Computed values

According to r²SCAN, CeCuMgS3 (P21/m) has a μ_0M of 0.098 T.
At the r²SCAN level, AsHPaRu (#129) shows a mean net atomic charge of Pa from Bader analysis of 1.74 e, a mean net atomic charge of Ru from Bader analysis of -0.43 e, a mean net atomic charge of As from Bader analysis of -0.69 e and a mean net atomic charge of H from Bader analysis of -0.62 e.
At the HSE level, monoclinic GaS2Tl (#15) shows a computed VBM–CBM gap of 2.29 eV. In the lab, it shows a band gap of 2.55 eV (monoclinic layered, 10 K).
According to r²SCAN, AgBaRhSn2 (#119) has a n(Ba 5p) per atom summed over filled states of 6.0, an E_F-referenced center of mass of the occupied Ba 5p partial DOS of -13.65 eV, a n(Rh 4d) per atom summed over filled states of 8.6, an E_F-referenced center of mass of the occupied Rh 4d partial DOS of -1.90 eV, a n(Ag 4d) per atom summed over filled states of 9.8 and an E_F-referenced center of mass of the occupied Ag 4d partial DOS of -5.35 eV.